Calculated properties

| Compound | Symmetry | Case | Functional | Remark | Highest phonon wavenumber at q = 0 (without LO–TO splitting) [cm-1] | experiment |
|---|---|---|---|---|---|---|
| Pb2ZnO2I2 | C2/m | using the Pb2CdO2I2 cell parameters | LDA | without LO-TO splitting | 426 | - |
| BaCa3S4 | P4/mmm | - | SevenNet-l3i5+D3(BJ) (machine-learned potential) | without LO-TO splitting | 286 | - |
| V2Sn | I4/mmm | +2% biaxial strain in the (100) plane, other dimensions held | PBEsol | without LO-TO splitting | 275 | - |
| TaS2 | R-3m | -0.8% uniaxial strain along [1-100] | HSE06+D3(BJ) | without LO-TO splitting | 405 | unstrained TaS2 (2H, P63/mmc): highest zone-centre phonon = 400 cm⁻¹ (Raman spectroscopy) |
| BeHgZn2S4 | R3m | ε = +1.5% along [1-100], all other strain components zero | PBEsol | without LO-TO splitting | 585 | - |
| La3AlS | Pm-3m | - | HSE06 | without LO-TO splitting | 367 | - |
| tetragonal AgInS2 | - | - | r2SCAN | without LO-TO splitting | 324 | - |
| Cu2SnSb | R-3m | - | r2SCAN | without LO-TO splitting | 158 | - |
| LuScS2BrCl | Pmm2 | - | r²SCAN+D3(BJ) | without LO-TO splitting | 339 | - |
| L12 VPt3 | - | ε_[001] = +3%, uniaxial | HISS | without LO-TO splitting | 211 | - |
| GeSi5C2 | Amm2 | under 3 GPa pressure | r2SCAN | without LO-TO splitting | 650 | - |
| MgZnGaAl2 | I4mm | - | PET-OMAD-S (machine-learned potential) | without LO-TO splitting | 309 | - |
| Ga3Sb3Te4Se2 | P-1 | - | r2SCAN | without LO-TO splitting | 142 | - |
| InGaTe2 | I4/mcm | ε = -1.5% along [100], all other strain components zero | BEEF-vdW | without LO-TO splitting | 206 | - |
| TiNb3Mo2C3 | P3m1 | - | PBEsol | without LO-TO splitting | 656 | - |
| BaCaN4 | C2 | under biaxial strain of -1% in the (001) plane | PET-OMat-S (machine-learned potential) | without LO-TO splitting | 1595 | - |
| RhBiSe | P2_13 | - | PBEsol | without LO-TO splitting | 226 | - |
| Ba2MgB2O6 | C2/m | - | PBEsol | without LO-TO splitting | 1220 | - |
| YAu2Ga3 | P6/mmm | - | PBEsol | without LO-TO splitting | 256 | - |
| Cu5ZnSe | P4/mmm | - | HSE06 | without LO-TO splitting | 200 | - |
| Cd3Pt6CoNi2 | C2/m | - | PBEsol | without LO-TO splitting | 235 | - |
| Cs2SrF4 | I4/mmm | under 1 GPa pressure | PET-MAD-S 1.6 (machine-learned potential) | without LO-TO splitting | 391 | - |
| CaTl2GeSe4 | I-42m | - | PBEsol | without LO-TO splitting | 258 | - |
| NaKH2 | R3m | - | PBEsol | without LO-TO splitting | 873 | - |